First-principles data

formula; space group; case; method; remark; result; measured
AgCa2GaSe4 (silver calcium gallium selenide); I-42m; -; PBE0; -; calculated lowest direct bandgap 3.261 eV; -
Cl2HfI4K2; C2/m; uniaxial strain ε = -2.4% along [001]; GW (G0W0 from r²SCAN); -; calculated band gap 4.28 eV; -
PdNiIn2; Fm-3m; -; r2SCAN; -; formation energy from the elements -0.31 eV/atom; -
ZrPd2O6; P-31m; -; WC; doubtful; electron effective mass m* 0.83 m0; -
CdFO2Sb; P21/m; +1% (100) biaxial strain, out-of-plane dimension fixed; HLE17; -; calculated lowest direct bandgap 3.168 eV; -
BIn2P3; Imm2; -; HSE06; -; volume per atom 20.1 A^3/atom; -
Hf2TiRu3Fe3Ge3; Imm2; -; r2SCAN; without LO-TO splitting; highest phonon wavenumber at q = 0 (without LO–TO splitting) 293 cm^-1; -
BiInO3 (bismuth indate); Pmc21; -; HSE06; -; volume per atom 15.5 A^3/atom; BiInO3 (Pna21): volume 13.99 Å³/atom (diffraction)
LiO; P42/mnm; -; HSE06; -; "unit-cell edge length a 4.774 Å; unit-cell parameter c 3.400 Å; density 1.967 g/cc; mean nearest-neighbour (NN) spacing 1.693 Å; minimum first-shell coordination distance d_min of Li 1.907 Å; first-shell Li bond distance (max.) 1.920 Å"; LiO (hexagonal, P63/mmc): density 2.31 g/cm³ (298 K)
AsCaLaSe; R3m; -; r²SCAN+D3(BJ); -; hole effective mass (harmonic mean over directions) 0.676 m0; -
ordered Ga0.5Al0.5P0.5Sb0.5; R3m; -; r2SCAN; without LO-TO splitting; highest phonon wavenumber at q = 0 (without LO–TO splitting) 378 cm^-1; -
intermetallic MgHfIrGa; F-43m; -; PBEsol+D3(BJ)-ATM; -; "hole effective mass (harmonic mean over directions) 0.540 m0; Voigt–Reuss–Hill shear modulus 59.21 GPa; Young's modulus E in the Hill approximation 158.9 GPa; elastic tensor component C11 193.0 GPa; elastic tensor component C12 154.7 GPa"; -